Computed values

With DFT (PBE), we obtain for yttrium scandium tantalum oxide (YScTa₂O₈) (C2) (remark: doubtful: it includes the strain energy of another functional's geometry) a ΔHf of -3.22 eV/atom.
Calculations on HfOTe (P3m1) with LAK (remark: doubtful: it includes the strain energy of another functional's geometry) yield a ΔHf of -1.97 eV/atom.
With rSCAN, we obtain for barium tin titanium oxide (Ba₂SnTiO₆) (Fm-3m) a ΔHf of -2.99 eV/atom.
Calculations on tantalum molybdenum carbide (Ta₄MoC₅) (R-3m) with PET-OMat-S (machine-learned potential) yield a ΔHf of -0.48 eV/atom.
In the lab, GeO2 (P42/mnm) shows a formation enthalpy of -580.1 kJ/mol, or -2.004 eV/atom (298.15 K). With r2SCAN+D3(BJ), we obtain for rutile GeO2 (P42/mnm) (started as rutile) (remark: doubtful: it includes the strain energy of another functional's geometry) a ΔHf of -1.87 eV/atom.
Calculations on Zn₃SSe₂ (P-3m1) with DFT (PBEsol) yield a ΔHf of -0.44 eV/atom.
With revPBE, we obtain for TiNi₃GeSi₃ (Pm) (remark: doubtful: it includes the strain energy of another functional's geometry) a ΔHf of -0.31 eV/atom.
With RPBE, we obtain for Ca2ZrMnBi4 (P-4m2) a ΔHf of -0.39 eV/atom.
With DFT (r2SCAN), we obtain for ordered Mg₀.₅Zn₀.₅O (P3m1) a ΔHf of -2.25 eV/atom.
With DFT (r2SCAN), we obtain for LiSbTi₂S₆ (R3) (remark: doubtful: it includes the strain energy of another functional's geometry) a ΔHf of -1.17 eV/atom.
With DFT (PBE), we obtain for the Cu-Pd compound Cu₃Pd₅ (I4/mmm) a ΔHf of -0.08 eV/atom.
Calculations on LiGaSe2 (R3m) with DFT (PBEsol) yield a ΔHf of -0.78 eV/atom.